- epsilon-In2S3 (0001) surface, 5.9 Å thick film: HSE06+D3(BJ) calculated band gap 2.36 eV; vs expt.: bulk In2S3 (β, I41/amd): band gap = 2.0 eV
- Ti2ZrCN2 [I4/mmm]: DFT-PBEsol bulk modulus 266 GPa
- chromium chloride CrCl3, atomically thin sheet: hybrid DFT (HSE06) calculated band gap 3.74 eV
- Nb2CO [P-6m2]: DFT-PBE lattice constant a 2.987 Å, lattice constant c 5.886 Å
- trigonal zirconium telluride ZrTe2 [P-3m1, trigonal]: DFT (r2SCAN) density of states within about 0.2 eV of the Fermi level 0.280 states/eV per atom, mean Fermi velocity 5.207 10⁵ m/s
- 1T-SnSe2: PBEsol+D3 volume 25.4 Å³ per atom; vs expt.: volume = 25.73 Å³/atom (diffraction)
- hexagonal zirconium ruthenium vanadium silicide Zr3Ru3V2Si [P-6, hexagonal]: DFT-PBE volume 16.6 Å³ per atom
- rhombohedral KO3Br [R3m, rhombohedral], Na_K, 1 out of 7: SevenNet-l3i5 (machine-learned potential) substitution energy 0.57 eV
- Al [Fm-3m], (001) surface, 8.0 Å film: MS2 (remark: doubtful: it includes the strain energy of another functional's geometry) surface energy 1.13 J/m²; vs expt.: Al (Fm-3m): mean surface energy = 1.08 J/m² (polycrystal)
- B1 LaAs (001) surface, 6.1 Å thick film: revPBE calculated band gap 0.00 eV
- CrNbO4 [I-4m2], (100) surface, 5.8 Å film: AM05 work function 4.39 eV
- orthorhombic cesium oxide CsO (010) surface [Immm, orthorhombic], 6.4 Å thick film: DFT-PBEsol ionization energy 2.37 eV
- monoclinic YSc3In2P2N4 [C2/m, monoclinic]: DFT (LDA) volume 14.6 Å³ per atom
- hcp Zn (0001) surface [P63/mmc, hexagonal], 7.4 Å thick film: DFT-PBEsol (remark: doubtful: it includes the strain energy of another functional's geometry) surface energy 0.64 J/m²; vs expt.: surface energy = 0.575 J/m² (hcp, single crystal, (0001) face, cleavage)
- WC-type NbN [P-6m2], (11-20) surface, 8.9 Å film: DFT-PBE density of states within about 0.2 eV of the Fermi level 0.555 states/eV per atom
- α-CsCl [Pm-3m]: DFT-PBEsol volume 33.7 Å³ per atom; vs expt.: volume = 34.84 Å³/atom (diffraction)
- hexagonal TiSSe [P63mc, hexagonal], atomically thin sheet, thickness of 2 layers: DFT-PBEsol calculated band gap 0.24 eV
- orthorhombic AlBN2 (010) surface [Pmc21, orthorhombic], 10.0 Å thick film: hybrid DFT (HSE06) electron affinity 2.86 eV
- ZrPI, sheet: DFT-PBEsol (remark: doubtful) ionization energy 6.40 eV
- Hf2TiN3 [Immm], (001) surface, 14.2 Å film: DFT-PBE surface energy 2.74 J/m²
- rhombohedral InGaSeTe [R3m, rhombohedral], atomically thin sheet, thickness of 2 layers: PBE+D3(BJ) (remark: doubtful) electron affinity 4.53 eV
- rhombohedral strontium nitride Sr2N (11-20) surface [R-3m, rhombohedral], 9.5 Å thick film: r2SCAN+D3(BJ) (remark: doubtful: it includes the strain energy of another functional's geometry) surface energy 0.79 J/m²
- tetragonal sodium magnesium arsenide NaMgAs [P4/nmm, tetragonal]: HSE03 calculated smallest direct gap 1.514 eV
- tetragonal zirconium sulfide ZrS (001) surface [P4/nmm, tetragonal], 5.4 Å thick film: DFT (LDA) mean distance to the nearest neighbour 2.568 Å, distance between the film's outermost nuclei 3.168 Å, shortest distance between two atoms 2.568 Å